Calculations on Sr2InTaO6 (I4/m) with HSE06 yield a mean atomic volume of 13.4 Å³ per atom. In the lab, Sr2InTaO6 (I4/m) shows a volume of 13.68 Å³/atom (diffraction).

Calculations on K2WSe4 (Pnma) with r²SCAN+rVV10 yield a density ρ of 4.45 g/cc, a formation energy ΔE_cp relative to the most competing phases of -48 meV atom⁻¹ and an atomisation energy per atom of 3.95 eV/atom.

Calculations on the (111) surface of Zr5Ni4Al (P4/m) (no spin) with r2SCAN yield a specific surface energy of 2.03 J/m².

With r2SCAN, we obtain for the (001) surface of Hf4AlP (P4/mcc) a specific surface energy of 2.07 J/m².